With HSE03, we obtain for Na$_{5}$NpO$_{6}$ (space group C2/m) a computed largest energy gap near the Fermi level of 2.976 eV and a computed electronic gap between occupied and empty levels of 2.976 eV.
Calculations on Ag replacing Mg (AgMg) in MgNi$_{4}$Sb (space group F$\bar{4}$3m) (1 in every 4 substituted) with r²SCAN yield an a-axis lattice constant of 6.814 angstrom, an average distance from the impurity site to the 16 nearest atoms of 2.863 angstrom and a ΔV$_{atom}$/V$_{atom}$ of 0.322 %.
With HSE12s, we obtain for tetradymite-type Sb$_{2}$SeTe$_{2}$ a computed largest energy gap near the Fermi level of 0.357 eV and a computed electronic gap between occupied and empty levels of 0.357 eV. In the lab, it shows a band gap of 0.34 eV (296 K, optical transmission).
With r2SCAN+SOC, we obtain for Pd2Cu3Ga8 (space group Cmmm) a N(E) within ~0.4 eV of E$_{F}$ of 0.289 states/eV per atom.
With PBEsol, we obtain for a neutral La vacancy (VLa) in La$_{2}$Rh$_{3}$Al (space group R$\bar{3}$m) (24-atom host supercell) a N(E) within ~0.4 eV of E$_{F}$ of 0.484 states/eV per atom.
With PBEsol, we obtain for a neutral Fe vacancy (VFe) in ZrFeCo$_{4}$ (space group F$\bar{4}$3m) (24-atom host supercell) a N(E) within ~0.4 eV of E$_{F}$ of 1.259 states/eV per atom, a degree of spin polarisation around E$_{F}$ of -56.02 %, a total magnetization of the cell of 26.58 μ_B and a largest local spin magnetic moment μ$_{spin}$ of 2.862 μ_B.
Calculations on a neutral O vacancy (site 4 of 4) in MgZn7O8 (space group C2) (32-atom cell) with r²SCAN yield an average outward breathing displacement of the defect's nearest neighbours of -0.161 angstrom and a largest atomic shift in the host crystal of 0.241 angstrom.
Calculations on O replacing N (ON) in rock salt zirconium mononitride (1 in every 16 substituted) with LDA yield a N(E) within ~0.4 eV of E$_{F}$ of 0.322 states/eV per atom.
Calculations on a substitutional Zn dopant (ZnGe) in diamond-cubic germanium (space group Fd$\bar{3}$m) (1 in every 54 substituted) with GFN1-xTB (tight binding) yield a N(E) within ~0.4 eV of E$_{F}$ of 0.134 states/eV per atom.
With PBEsol, we obtain for Cd$_{8}$O$_{2}$SeS$_{5}$ (space group Pm) an average volume per atom of 23 Å³/atom.
Calculations on the (110) surface of Pt4NiAg (space group P4/mmm) (3.9 Å film) with BEEF-vdW yield a N(E) within ~0.2 eV of E$_{F}$ of 1.471 states/eV per atom, a degree of spin polarisation around E$_{F}$ of -21.68 % and a largest local spin magnetic moment μ$_{spin}$ of 0.768 μ_B.
With PBEsol, we obtain for Ba$_{2}$IrO$_{4}$ (space group I4/mmm) an a-axis lattice constant of 3.993 angstrom and a unit cell dimension c of 13.19 angstrom. As measured, it has a = 4.03, c = 13.333 Å (K2NiF4-type layered perovskite, tetragonal).
Calculations on a neutral Sc-on-Zr antisite in ScZrS (space group P4/nmm) (24-atom cell) with HSE06 yield a N(E) within ~0.4 eV of E$_{F}$ of 0.491 states/eV per atom.
Calculations on Cr replacing Ga (CrGa) (site 1 of 2) in 2H epsilon-gallium(II) selenide (1 in every 16 substituted) with rev-vdW-DF2 (remark: doubtful) yield a substitutional energy of 1.8 eV.
Calculations on the (11$\bar{2}$0) rhombohedral KO$_{3}$I surface (12.3 Å thin film) with r²SCAN yield a surface energy of 0.2 J/m^2.
With r2SCAN+D3(BJ)-ATM, we obtain for scandium orthoaluminate perovskite an average volume per atom of 9 Å³/atom. Measurements on it find a volume of 9.30 Å³/atom (diffraction).